Within DFT (PBEsol), SrAu2P2 (I4/mmm, no. 139) (in the SrNi2P2 lattice) is found to have a calculated E_gap of 0.0 eV. Nb6Cr5Ni (Immm, no. 71) was studied in DFT (PBEsol), where its average volume per atom equals 14 Å^3/atom. Within r²SCAN+SOC, TaNb6MoC4 (P3m1, no. 156) (remark: doubtful: it includes the strain energy of another functional's geometry) is found to have an E_f of -0.6 eV atom⁻¹. As6WO12 (R-3) was studied in DFT (r2SCAN), where its calculated E_gap equals 2.8 eV. aluminium monoselenide (I4/mmm, no. 139) was studied in DFT (PBEsol), where its average volume per atom equals 20 Å^3/atom. Sr3Zn4Si2 (C2/m) was studied in hybrid DFT (HSE06), where its DOS near EF (about ±0.2 eV) equals 0.352 states/eV per atom. cubic BaFeO3 was studied in DFT-LDA, where its magnetic moment per atom equals 0.7 Bohr magnetons per atom. Experimentally, BaFeO3 (Pm-3m) has a saturation moment per atom of 0.7 μB (cubic perovskite, powder, in a saturating field, magnetisation). Within HSE12s, Al5GaP5As (Pmm2, no. 25) (+2.25% [001]/[010] shear strain) is found to have an effective mass of electrons of 0.31 m_0. Within MS2, BaRu2Sb2 (I4/mmm, no. 139) is found to have a DOS near EF (about ±0.2 eV) of 0.366 states/eV per atom. Ir5NiSe8 (F-43m, no. 216) (in the Co5NiSe8 lattice) was studied in DFT (PBEsol), where its DOS near EF (about ±0.4 eV) equals 0.363 states/eV per atom. La2Hf2SiO9 (C2/m) was studied in hybrid DFT (HSE06), where its calculated E_gap equals 5.8 eV. Pb4Cd2Se3Te3 (Cm) was studied in DFT (PBEsol) (remark: doubtful: the gap is so narrow that the bands may be inverted), where its effective mass of electrons equals 0.19 m_0. Within hybrid DFT (HSE06), Mg3ZnSTe3 (R3m, no. 160) is found to have an average volume per atom of 30 Å^3/atom. Within r²SCAN+SOC, HfZrTaNbSn2 (Ama2, no. 40) is found to have an average volume per atom of 21 Å^3/atom. Within DFT (PBEsol), Mo3Co2NiSi3 (P3m1, no. 156) (uniaxial strain ε = -2% along [1-100]) is found to have a DOS near EF (about ±0.2 eV) of 0.597 states/eV per atom, an E_strained − E_unstrained of 1.693 meV per atom and a uniaxial stress (+ tensile, − compressive) of -2.114 GPa. Within r²SCAN+rVV10, C10H14FeN4O12 (P-1) (at 2 GPa) is found to have a magnetic moment per atom of 0.1 Bohr magnetons per atom.